First-principles data

Formula & Symmetry & Case & Functional & Calculated energy band gap [eV] & observed \\
\hline
rhombohedral HfS$_{6}$TiZr & R3, #146 & - & PBE+D3(BJ) & 0.32 & - \\
orthorhombic CdO$_{10}$Sn$_{4}$Zn & Amm2, #38 & biaxial ε$_{∥}$ = -1%, (010) plane & DFT (r2SCAN) & 1.32 & - \\
CaMgAsBr & Pmm2 & at 1 GPa & SCAN & 1.50 & - \\
monoclinic AlGa$_{3}$O$_{6}$ & Cm, #8 & biaxial ε$_{∥}$ = +0.75%, (001) plane & DFT-LDA & 2.57 & Al0.5Ga1.5O3 (alloy, monoclinic beta, C2/m): band gap 5.15 eV (film, XPS energy loss onset) \\
monoclinic LaNbS$_{4}$ & Cm, #8 & at 1.5 GPa & DFT (PBE) & 0.00 & - \\
hexagonal NNb & P6$_{3}$mc, #186 & - & r2SCAN+rVV10 & 0.00 & NNb (phase not stated): band gap 0 eV (a metal, no gap) \\
HfZrTiN3 & Imm2 & - & TPSS & 0.00 & - \\
ZrTiN2O & Cc & -3% biaxial strain in the (001) plane & HSE06+D3(BJ)-ATM & 2.79 & - \\